Calculated properties

Calculations on CdMgSTe in I-4m2 with PET-OMat-S (machine-learned potential) yield a mean atomic volume of 23.8 Å^3/atom.
Calculations on triclinic C10H5Cl2NO2 in P-1 (at 2 GPa) with mBJ (remark: doubtful) yield a reciprocal of the direction-averaged inverse hole effective mass of 5.385 m_0.
Calculations on orthorhombic Zr4Si4Te2SeS in Aem2 with MACE-MPA-0 (machine-learned potential) (remark: doubtful: it relaxed to a cell whose proportions differ from the given one's by over 8%) yield a mean atomic volume of 20.9 Å^3/atom.
Calculations on Ru6Ag6CuNi3 in Fmm2 with r²SCAN+rVV10 yield a ΔH_f of 0.43 eV/atom.
Calculations on monoclinic SnCd5S5Se in Cm (on the lattice of Cd5ZnS5Se) with GGA-PBEsol yield a computed minimum direct band gap of 1.649 eV.
Calculations on monoclinic ZrHf2Ba2O8 in C2/m with GGA-PBEsol yield a mean atomic volume of 16.1 Å^3/atom.
Calculations on C7H5NO5 in P-1 (+0.75% biaxial strain in the (001) plane) with N12 yield a computed minimum direct band gap of 2.556 eV.
With PET-OMAD-S (machine-learned potential), we obtain for ScPb2TaO6 in I4/m (at 6 GPa) a mean atomic volume of 12.7 Å^3/atom.
Calculations on monoclinic Ag4C4N4Te3S in Pm (+4.5% biaxial strain in the (001) plane, other dimensions held) with Hartree-Fock yield an absorption edge at α = 10 μm⁻¹ of 8.975 eV, a reflectance (589 nm) of 6.103 %, a refractive index at 589 nm of 1.656, a refractive index at 193 nm of 1.814 and an imaginary part of the refractive index at 193 nm of 0.000.
With HSE, we obtain for orthorhombic In3HgZn2Ba6 in Immm (+2.25% shear strain between [010] and [100]) a DOS within ~0.4 eV of E_F of 0.678 states/eV per atom, a total energy per atom referenced to zero strain of 1.086 meV atom⁻¹ and a τ_shear of 0.421 GPa.
With LDA, we obtain for tetragonal FeCuCaGe2 in I-4m2 (remark: not the ground state) a computed band-gap energy of 0.00 eV.
Calculations on rhombohedral Kr in R-3m with vdW-DF3-opt1 yield an energy with respect to the hexagonal close-packed structure of 0.00 meV atom⁻¹.
Calculations on β-MnO2 with PBEsol+DMFT yield a computed band-gap energy of 1.62 eV. When it is measured, the band gap is 0.26 eV (β).
With GGA-PBEsol, we obtain for monoclinic Ag10Te4SeS in C2 (at 1.5 GPa) a mean atomic volume of 23.4 Å^3/atom.
Calculations on orthorhombic NbLu3O7 in Pnma with LDA (remark: doubtful) yield an effective mass of electrons of 2.57 m_0.
Calculations on Cs2Au2SeS5 in C2 with r²SCAN yield a mean atomic volume of 30.5 Å^3/atom.
With r²SCAN, we obtain for InAlWO6 in P-31c (+2.4% biaxial strain in the (11-20) plane) a mean atomic volume of 11.4 Å^3/atom.
Calculations on hexagonal InCoFe in P63/mmc with EV93 yield a net magnetic moment μ of 1.25 Bohr magnetons per atom.
Calculations on orthorhombic La2BaO4 in Cmcm with GGA-PBEsol yield a ΔH_f of -3.24 eV/atom.
With GGA-PBEsol, we obtain for Ag2MgGeS4 in I-42m (on the lattice of K2MgGeS4) a mean nearest-neighbour distance of 2.515 Å and an average Ag-site bond length (10 nearest neighbors) of 3.254 Å.
With r²SCAN, we obtain for tetragonal Al5Ni4Pt in P4/m a mean atomic volume of 12.3 Å^3/atom.
With r²SCAN, we obtain for orthorhombic GaPt2Li2 in Immm a ρ of 10.03 g/cc, a mean nearest-neighbour distance of 2.538 Å, an a of 3.902 Å, a cell length b of 5.545 Å, a unit-cell parameter c of 7.249 Å and an average Li-site bond length (15 nearest neighbors) of 3.009 Å.
Calculations on hexagonal Ta2N in P-31m (+1.5% biaxial strain in the (0001) plane, other dimensions held) with r²SCAN yield a mean nearest-neighbour distance of 2.167 Å, a shortest N–neighbor distance in the first coordination shell of 2.163 Å and a longest N–neighbour distance in the first coordination sphere of 2.183 Å.
With HSE, we obtain for tetragonal InRh2Pu2 in P4/mbm (+3% shear strain between [110] and [001]) a computed band-gap energy of 0.00 eV.
Calculations on monoclinic Au4V in C2/m with HSE12s yield a computed band-gap energy of 0.00 eV.
Calculations on cubic Co15Mn in Pm-3m with r²SCAN yield a net magnetic moment μ of 2.00 Bohr magnetons per atom.
Calculations on tetragonal TiGeO4 in I-4m2 (on the lattice of TiVO4) with GGA-PBEsol yield a computed band-gap energy of 2.44 eV.
With MGGAC, we obtain for tetragonal Fe2CrCSn in P4/mmm (-1% biaxial strain in the (001) plane) a net magnetic moment μ of 1.18 Bohr magnetons per atom.
Calculations on Cs2RbRhO6 in Fm-3m with r²SCAN yield a mean atomic volume of 19.2 Å^3/atom.
With HSE, we obtain for rhombohedral HfNi in R-3m (remark: doubtful: it includes the strain energy of another functional's geometry) a ΔH_f of -0.12 eV/atom. Experimentally, HfNi (Cmcm) has a formation enthalpy of -96.7 kJ/mol (by direct synthesis calorimetry).
Calculations on monoclinic RnF3 in P21/c with r²SCAN+D3(BJ) yield an effective mass of electrons of 1.42 m_0.
Calculations on monoclinic NbInO4 in P2/c (+2% biaxial strain in the (001) plane) with MGGAC yield a reciprocal of the direction-averaged inverse hole effective mass of 2.039 m_0.